Simulation summary

We ran DFT-HSE06 on GaAl₂As₃ (C222) (on the lattice of GaAl2P3) and found that its calculated bandgap is 1.88 eV.
When CuSnAsSe (R3m) (on the lattice of CuGeAsSe) is calculated with DFT-r2SCAN, the calculated bandgap is 0.00 eV.
We ran DFT-r2SCAN on CsRbCaH4 (I4mm) (+4.5% shear strain between [100] and [001]) and found that its calculated bandgap is 3.48 eV.
When cotunnite hafnium oxide (-3% uniaxial strain along [010]) is calculated with DFT-PBEsol, the calculated bandgap is 2.92 eV. In experiments on unstrained HfO2 (phase not stated), the band gap is 5.8 eV.
We ran MS-B86bl on Al₄As₃Sb (R3m) (on the lattice of Ga4As3Sb) and found that its calculated bandgap is 0.90 eV.
When Mg₆CdO₇ (Immm) is calculated with DFT-PBEsol, the calculated bandgap is 2.49 eV.
When BaMg₂AgZn (I4mm) is calculated with HISS+SOC, the calculated bandgap is 0.00 eV.
We ran HISS on Hf₄CO₃ (P4/mmm) and found that its calculated bandgap is 0.00 eV.
We ran DFT-HSE06 on orthorhombic beryllium silicon nitride and found that its calculated bandgap is 6.51 eV.
We ran r²SCAN50 on NaCaAs (F-43m) and found that its calculated bandgap is 4.39 eV.
When SrAlLaIn (P4mm) is calculated with DFT-PBEsol, the calculated bandgap is 0.00 eV.
When beryllium sulfide (BeS) (P3̄m1) (on the lattice of BeSe) is calculated with HSE06+D3, the calculated bandgap is 4.66 eV. Experimentally, unstrained BeS (F-43m) has a band gap of 5.5 eV.
When Cd₄SSe₃ (P4̄3m) is calculated with PBEsol+U, the calculated bandgap is 0.55 eV.
When B₃As₂Sb (I4̄m2) (+2% biaxial strain in the (001) plane, other dimensions held) is calculated with GW (G0W0 from PBEsol), the calculated bandgap is 1.24 eV.
When SnMo₂CGe₂ (I4̄m2) is calculated with DFT-r2SCAN, the calculated bandgap is 0.00 eV.
We ran HSE12 on In₂PAs (P3m1) (on the lattice of In2PSb) and found that its calculated bandgap is 0.38 eV.
We ran r²SCAN+D4 on In₃GaAlAs₅ (R3m) (on the lattice of In3GaAlP5) and found that its calculated bandgap is 0.67 eV.
When cubic VFeSb (+0.5% uniaxial strain along [001]) is calculated with WC, the calculated bandgap is 0.31 eV.
When scheelite scandium vanadate (+0.75% biaxial strain in the (001) plane) is calculated with DD-r²SCANH, the calculated bandgap is 4.36 eV. Experimentally, unstrained ScVO4 (I41/amd) has an optical gap of 3.49 eV (77 K, lowest band of the luminescence excitation spectrum).
We ran HISS on InAl₂N₃ (Cc) (on the lattice of GaAl2N3) and found that its calculated bandgap is 4.64 eV.
When BaIrNiAg (R3m) is calculated with HSE12+SOC, the calculated bandgap is 0.00 eV.
We ran HISS on Mo2SSe2Te (Pm) (+2% biaxial strain in the (001) plane, other dimensions held) and found that its calculated bandgap is 1.21 eV.
When NbOsAs (F4̄3m) is calculated with HSE12, the calculated bandgap is 1.23 eV.
We ran evGW0@PBEsol on BaScSiF (P4/nmm) (+1.5% biaxial strain in the (100) plane) and found that its calculated bandgap is 1.76 eV.
When NbTaSi₂C₄ (P3m1) (-0.8% uniaxial strain along [11-20]) is calculated with DFT-HSE06, the calculated bandgap is 0.00 eV.
When Sc₂Au₂ZnCu (I4/mmm) is calculated with HISS, the calculated bandgap is 0.00 eV.
When Ca₂PtP (Amm2) is calculated with DFT-HSE06, the calculated bandgap is 0.00 eV.
When Cd₂SeTe (Pmn2₁) is calculated with DFT-HSE06, the calculated bandgap is 1.28 eV.
We ran r²SCAN+D3(BJ) on P (P-3m1) and found that its calculated bandgap is 0.20 eV. Measurements on P (black phosphorus (orthorhombic), Cmce) find a band gap of 0.33 eV (4.4 K, scanning tunneling spectroscopy).
We ran r²SCAN+D3(BJ) on Nb3VO10 (Pm) and found that its calculated bandgap is 2.02 eV.
When AlGa3P4 (P3m1) is calculated with r²SCAN0, the calculated bandgap is 3.06 eV.
When NiCN2 (R-3m) (-1.5% biaxial strain in the (0001) plane) is calculated with DFT-HSE06, the calculated bandgap is 3.05 eV.